We ran LDA on Pb3SnS2Se2 (Cmmm) (at 6 GPa) (remark: without LO-TO splitting) and found that its maximum zone-center phonon frequency (no LO-TO splitting) is 243 cm⁻¹.
When Pd6CuAu2Zn3 (Cmmm) (at 5 GPa) is calculated with PET-OMat-S (machine-learned potential) (remark: without LO-TO splitting), the maximum zone-center phonon frequency (no LO-TO splitting) is 225 cm⁻¹.
When Cs$_{2}$PbSb$_{2}$ (cesium lead antimonide) (No. 72) is calculated with vdW-DF-C09 (remark: without LO-TO splitting), the maximum zone-center phonon frequency (no LO-TO splitting) is 149 cm⁻¹.
We ran SevenNet-0 (machine-learned potential) on PdPt$_{2}$Bi$_{2}$ intermetallic (No. 166) (-2% (0001) biaxial strain) (remark: without LO-TO splitting) and found that its maximum zone-center phonon frequency (no LO-TO splitting) is 131 cm⁻¹.
When Sr$_{2}$ZnNBi (No. 11) is calculated with PBEsol (remark: without LO-TO splitting), the maximum zone-center phonon frequency (no LO-TO splitting) is 606 cm⁻¹.
We ran r2SCAN on B$_{2}$Al$_{2}$P$_{3}$As (No. 156) (remark: without LO-TO splitting) and found that its maximum zone-center phonon frequency (no LO-TO splitting) is 702 cm⁻¹.
We ran PBEsol on SrAuGa2Sn (Imm2) (remark: without LO-TO splitting) and found that its maximum zone-center phonon frequency (no LO-TO splitting) is 211 cm⁻¹.
We ran HISS on CaScCu$_{2}$Pb$_{2}$ intermetallic (No. 164) (+1.5% (0001) biaxial strain) (remark: without LO-TO splitting) and found that its maximum zone-center phonon frequency (no LO-TO splitting) is 216 cm⁻¹.
When LuScAu$_{2}$O$_{6}$ (lutetium scandium gold oxide) (No. 10) (+4.5% (100) biaxial strain) is calculated with r2SCAN (remark: without LO-TO splitting), the maximum zone-center phonon frequency (no LO-TO splitting) is 743 cm⁻¹.
We ran vdW-DF-C09 on 1T-PdSe2 (P-3m1) (at 2 GPa) (remark: without LO-TO splitting) and found that its maximum zone-center phonon frequency (no LO-TO splitting) is 232 cm⁻¹. In the lab, PdSe2 (orthorhombic puckered pentagonal layered, Pbca) at ambient pressure shows a highest zone-centre phonon of 271.5 cm⁻¹ (300 K, Raman).
When Ti$_{4}$CoPd intermetallic (No. 65) is calculated with HSE06 (remark: without LO-TO splitting), the maximum zone-center phonon frequency (no LO-TO splitting) is 342 cm⁻¹.
We ran PBEsol on Ba$_{3}$Zn$_{2}$P$_{4}$ (barium zinc phosphide) (No. 12) (remark: without LO-TO splitting) and found that its maximum zone-center phonon frequency (no LO-TO splitting) is 416 cm⁻¹.
When Au3Cu5 (Cmmm) (at 6 GPa) is calculated with r2SCAN (remark: without LO-TO splitting), the maximum zone-center phonon frequency (no LO-TO splitting) is 224 cm⁻¹.
We ran r2SCAN on Mg$_{3}$Cd$_{3}$Se$_{5}$Te (No. 156) (-2.4% strain along [0001], no Poisson relaxation) (remark: without LO-TO splitting) and found that its maximum zone-center phonon frequency (no LO-TO splitting) is 318 cm⁻¹.
When Al$_{2}$PbBr$_{6}$ (aluminum lead bromide) (No. 146) is calculated with PET-OMat-S+D3(BJ) (machine-learned potential) (remark: without LO-TO splitting), the maximum zone-center phonon frequency (no LO-TO splitting) is 463 cm⁻¹.
We ran HISS+SOC on CsMgAgS$_{2}$ (cesium magnesium silver sulfide) (No. 67) (-1.5% (010) biaxial strain) (remark: without LO-TO splitting) and found that its maximum zone-center phonon frequency (no LO-TO splitting) is 399 cm⁻¹.
When Ni$_{6}$TaSb (nickel tantalum antimonide) (No. 65) is calculated with PBEsol (remark: without LO-TO splitting), the maximum zone-center phonon frequency (no LO-TO splitting) is 272 cm⁻¹.
We ran r2SCAN on Pt2Mo-type VNi$_{2}$ (No. 71) (ε$_{biax}$ = -2.4% in the (001) plane, all other strains zero) (remark: without LO-TO splitting) and found that its maximum zone-center phonon frequency (no LO-TO splitting) is 310 cm⁻¹.
When InAu$_{2}$AsS$_{4}$ (No. 1) (same cell size and shape as InAu$_{2}$AsSe$_{4}$) is calculated with PBEsol (remark: without LO-TO splitting), the maximum zone-center phonon frequency (no LO-TO splitting) is 348 cm⁻¹.
We ran PET-OMat-S (machine-learned potential) on ZrTiMoN$_{3}$ (zirconium titanium molybdenum nitride) (No. 149) (remark: without LO-TO splitting) and found that its maximum zone-center phonon frequency (no LO-TO splitting) is 554 cm⁻¹.
We ran r2SCAN on Fe$_{3}$Ni$_{2}$ intermetallic (No. 12) (remark: without LO-TO splitting) and found that its maximum zone-center phonon frequency (no LO-TO splitting) is 303 cm⁻¹.
We ran r2SCAN on Sb4GaPAs4 (R3m) (on the lattice of In4GaPAs4) (remark: without LO-TO splitting) and found that its maximum zone-center phonon frequency (no LO-TO splitting) is 215 cm⁻¹.
When Cu$_{3}$Pd intermetallic (No. 166) is calculated with PET-OMat-S (machine-learned potential) (remark: without LO-TO splitting), the maximum zone-center phonon frequency (no LO-TO splitting) is 251 cm⁻¹.
We ran PET-OMat-S (machine-learned potential) on Mn$_{2}$CoGe (manganese cobalt germanide) (No. 216) (remark: without LO-TO splitting) and found that its maximum zone-center phonon frequency (no LO-TO splitting) is 257 cm⁻¹.